Hg3SSe2 (space group Cc) / BEEF-vdW / ΔH_f -0.07 eV per atom
Cd6S5Se (space group P-3m1) / MACE-MPA-0 (machine-learned potential) / ΔH_f -0.50 eV per atom
KScS2 (space group P-3m1) / OFR2 / ΔH_f -1.89 eV per atom
LiPdP (space group F-43m) / DFT-HSE06 / ΔH_f -0.54 eV per atom
Mn2FeSi (space group P4/mmm) / RPA@PBEsol (remark: doubtful: it includes the strain energy of another functional's geometry) / ΔH_f -0.17 eV per atom
CaMgGe (space group P4/nmm) / DFT-PBEsol / ΔH_f -0.57 eV per atom
AlIn3P3Sb (space group Pm) / rSCAN (remark: doubtful: it includes the strain energy of another functional's geometry) / ΔH_f -0.38 eV per atom
CsPbInCl6 (space group P312) / DFT-HSE06 / ΔH_f -1.48 eV per atom
In2AlNSb2 (space group I-4m2) / MACE-MPA-0 (machine-learned potential) / ΔH_f 0.11 eV per atom
SiGeO4 (space group Pnc2) / r2SCAN+D3(BJ)-ATM / ΔH_f -2.33 eV per atom
Ba2InO3Br (space group P4/nmm) / DFT-r2SCAN / ΔH_f -2.52 eV per atom
MoCuFeAl (space group P4mm) / SevenNet-0 (machine-learned potential) (remark: doubtful: it relaxed to a cell whose proportions differ from the given one's by over 8%) / ΔH_f -0.19 eV per atom
Lu3Pd6Ag2Au (space group C2/m) / DFT-PBEsol / ΔH_f -0.79 eV per atom
Na2SnBr4 (space group Cmmm) / MS1 / ΔH_f -1.33 eV per atom
CsTl2InCl6 (space group R3) / DFT-r2SCAN / ΔH_f -1.50 eV per atom
Ca2SeTe (space group P-6m2) / DFT-r2SCAN / ΔH_f -1.93 eV per atom
Hf2TaCN (space group R3m) / PET-MAD-S 1.6 (machine-learned potential) / ΔH_f -1.15 eV per atom
BeZn3STe3 (space group R3m) / DFT-PBEsol / ΔH_f -0.46 eV per atom
KRh2P2 (space group I4/mmm) / rVV10 / ΔH_f -0.72 eV per atom
AgTlTe (space group P-6m2) / vdW-DF3-opt2 (remark: doubtful: it includes the strain energy of another functional's geometry) / ΔH_f -0.14 eV per atom; vs experiment: AgTlTe (Pnma): formation enthalpy = -64 kJ/mol (at 298 K, by electromotive force measurements)
double perovskite cesium silver antimony bromide / SevenNet-l3i5 (machine-learned potential) / ΔH_f -1.18 eV per atom
Fe2Co3Ni (space group C2/m) / DFT-PBEsol / ΔH_f 0.02 eV per atom
Cu2HgSiSe2Te2 (space group Fmm2) / DFT-r2SCAN / ΔH_f -0.24 eV per atom
TiV2CN2 (space group P-3m1) / r2SCAN+SOC / ΔH_f -1.23 eV per atom
Rb2MnSnS4 (space group I-42m) / DFT-HSE06 / ΔH_f -1.04 eV per atom
GaAl2As2Sb (space group I-4m2) / DFT-PBEsol / ΔH_f -0.26 eV per atom
Pd5In (space group P4/mmm) / DFT-r2SCAN / ΔH_f -0.24 eV per atom
HfZrCTe (space group P63mc) / PET-MAD-S 1.6 (machine-learned potential) / ΔH_f -1.04 eV per atom
ZnPbHg2SeTe3 (space group Pmm2) / r2SCAN-L (remark: doubtful: it relaxed to a cell whose proportions differ from the given one's by over 8%) / ΔH_f -0.26 eV per atom
Ba4SrTe5 (space group I4/mmm) / vdW-DF2 / ΔH_f -1.91 eV per atom
La2Rh4ZnIn5 (space group Cmmm) / DFT-r2SCAN / ΔH_f -0.56 eV per atom
YW2Si2C (space group P4/mmm) / DFT-PBEsol / ΔH_f -0.42 eV per atom